Simulation summary

When trigonal AlBaSiH (P3m1) is calculated with PBE, the density ρ is 3.79 g/cc, the energy above the lowest-energy combination of other phases is -67 meV/atom and the cohesive energy is 3.49 eV atom⁻¹. When CdAs2 (Pna21) (gap: HSE06, wavelength: 589, thickness: 500) is calculated with r2SCAN+rVV10 with independent particles and HSE06's gap, the spread of the absorption onset energy E_onset between polarisations is 0.31 eV, the absorption coefficient at 589 nm is 11.94 per μm, the theoretical maximum solar cell efficiency for a film 500 nm thick is 26.5 % and the high-frequency dielectric constant ε∞ in the independent-particle approximation is 10.11. When CdAs2 (I4122) is measured, the electronic permittivity is 10 (high-frequency reflectivity). We ran PBEsol on C15 Ni2Ca (Fd-3m) (compare: elements) and found that its GGA-PBEsol atomic volume is 14.70 Å^3/atom, its E_f (PBEsol) is -0.179 eV atom⁻¹ and its highest PBEsol on-site magnetic moment is 0.00 μB. When trigonal IrFeLaO6 (P312) is calculated with r2SCAN+U, the average volume per atom is 13.4 Å^3/atom. When SrGaPbH (P3m1) is calculated with r2SCAN, the net spin moment is 0.00 μ_B/atom. We ran r2SCAN+rVV10 on Ni3TlGeS2 (R-3m) and found that its average volume per atom is 15.4 Å^3/atom. We ran PBE on tetragonal Ru2YGe2 (I4/mmm) and found that its density ρ is 8.07 g/cc, its energy above the lowest-energy combination of other phases is -66 meV/atom, its cohesive energy is 5.67 eV atom⁻¹ and its DOS(EF) is 0.55 per eV per atom. We ran r2SCAN on MnFeCo (Pnma) and found that its average volume per atom is 12.3 Å^3/atom. When monoclinic TaSbO3 (C2/m) is calculated with PBEsol, harmonic, the lowest Γ-point optical phonon frequency (PBEsol, negative if imaginary) is -13 1/cm, the ω_max(Γ) (PBEsol, no NAC) is 861 1/cm, the PBEsol frequency of the softest cell-doubling mode (negative values denote imaginary modes) is -14 1/cm, the largest imaginary phonon frequency from PBEsol (shown as negative, 0 if none) is -14 1/cm and the maximum phonon frequency (PBEsol) is 880 1/cm. We ran HSE06 on RbK4NaO3 (P4/nmm) and found that its computed smallest valence-to-conduction band separation at the same k-point is 3.16 eV. We ran r2SCAN on orthorhombic Al3Ni2La (Cmcm) and found that its density ρ is 5.54 g/cc, its energy above the lowest-energy combination of other phases is -22 meV/atom, its cohesive energy is 4.66 eV atom⁻¹ and its DOS(EF) is 0.42 per eV per atom. We ran r2SCAN+U on monoclinic V2Cr3O10 (Cm) and found that its computed smallest valence-to-conduction band separation at the same k-point is 0.15 eV. When rhombohedral W2Ta4C3N3 (R-3m) is calculated with r2SCAN, the E_form is -0.68 eV atom⁻¹. When CdCO3 (P-62c) is calculated with r2SCAN, the net spin moment is 0.00 μ_B/atom. We ran r2SCAN on monoclinic ThPbRb2F8 (Pm) and found that its E_form is -3.51 eV atom⁻¹. We ran the learned potential PET-MAD, at its own relaxed structure and not DFT's on triclinic RbSb4F13 (P1) and found that its MLIP-relaxed volume is 17.78 Å^3/atom, its E_f (MLIP energies, MLIP-relaxed geometries) is -2.537 eV atom⁻¹ and its ΔE_MLIP vs. competing phases (all phases MLIP-relaxed) is 45 meV/atom. Experiment gives RbSb4F13 (I4/m) a volume of 16.92 Å³/atom (diffraction). When cubic TaLi3S4 (P-43m) is calculated with HSE06, the net spin moment is 0.00 μ_B/atom. We ran r2SCAN+U+rVV10 on rhombohedral cesium sodium iron chloride (R3m) and found that its average volume per atom is 27.7 Å^3/atom. Measurements on Cs2NaFeCl6 (Fm-3m) find a volume of 27.64 Å³/atom (300 K, diffraction). We ran r2SCAN+rVV10 on monoclinic BiSrNaO3 (Cc) and found that its E_form is -2.03 eV atom⁻¹. When orthorhombic Pt3NdSi2 (Imma) is calculated with r2SCAN, the average volume per atom is 17.3 Å^3/atom. When triclinic S2O2Cl6 (P-1) is calculated with r2SCAN+D4, the computed band gap is 3.19 eV. When alpha-barium aluminum pentafluoride is calculated with r2SCAN, the average volume per atom is 13.9 Å^3/atom. In experiments on BaAlF5 (P212121), the volume is 13.55 Å³/atom (diffraction). When TiPt2 (Immm) is calculated with r2SCAN, the net spin moment is 0.00 μ_B/atom. We ran r2SCAN on hexagonal Sn3IrRh2Y3 (P-62m) and found that its E_form is -0.93 eV atom⁻¹. We ran r2SCAN+U on rhombohedral NiPbSr3O6 (R-3c) and found that its net spin moment is 0.00 μ_B/atom. When tetragonal potassium ferrate(V) (I-42m) is calculated with r2SCAN+U, the E_form is -1.45 eV atom⁻¹. We ran r2SCAN+rVV10 on monoclinic Cr2MgO2Cl4 (P21/c) and found that its computed band gap is 1.63 eV. When orthorhombic IrRhNb (Pnma) is calculated with r2SCAN, the E_form is -0.57 eV atom⁻¹. When rhombohedral Mo2Ta3Zr6C9 (R-3m) (no spin) is calculated with r2SCAN, the average volume per atom is 12.9 Å^3/atom. We ran r2SCAN on rhombohedral thulia (R-3c) (remark: 4f moments left out) and found that its net spin moment is 0.00 μ_B/atom. We ran r2SCAN on NaCuTe (P4/nmm) and found that its net spin moment is 0.00 μ_B/atom. When monoclinic Co4CaO5 (C2/m) is calculated with r2SCAN+U, the largest atomic magnetic moment is 2.58 μB, the Js is 0.00 T and the lowest energy among non-FM spin configurations, referenced to FM is -43 meV per magnetic atom.